Computed values

r²SCAN gives ZrTiTa4Si12 in P2 a volume of 14.7 Å³/atom.
GGA-PBE predicts that monoclinic ordered Si0.5Ge2.5P4 in Pm has a volume of 23.5 Å³/atom.
GGA-PBE gives monoclinic ordered ZnGa0.5Al1.5O4 in Cm a volume of 10.3 Å³/atom.
MACE-MPA-0 (machine-learned potential) predicts that trigonal Cu2ScGaO4 in P-3m1 has a volume of 12.4 Å³/atom.
When Cs2AgSbCl6 (Fm-3m) is measured, the volume is 30.32 Å³/atom (213 K, diffraction). BLYP gives cubic Cs2AgSbCl6 a volume of 34.3 Å³/atom.
GGA-PBEsol predicts that rhombohedral MgAl2ZrO6 in R32 has a volume of 9.4 Å³/atom.
Measurements on WS2 (P63/mmc) at ambient pressure find a volume of 17.68 Å³/atom (diffraction). DFT-LDA gives 2H-WS2 (at p = 0.5 GPa) a volume of 16.8 Å³/atom.
r²SCAN gives rhombohedral ZrNbCN in R3m a volume of 11.7 Å³/atom.
DFT-LDA predicts that monoclinic Zr2TiSnS8 in P2/m (under uniaxial strain of -0.75% in the [100] direction) has a volume of 20.1 Å³/atom.
EAM (force field) predicts that Pt4Pd in C2/m has a volume of 14.9 Å³/atom.
Experiment gives Mo5B2Si (I4/mcm) at ambient pressure a volume of 12.46 Å³/atom (diffraction). r²SCAN gives Mo5B2Si (T2) (at p = 10 GPa) a volume of 12.2 Å³/atom.
PET-OMAD-S (machine-learned potential) gives tetragonal ZrAgZnC2 in I-4m2 (-0.8% (001) biaxial strain) a volume of 18.1 Å³/atom.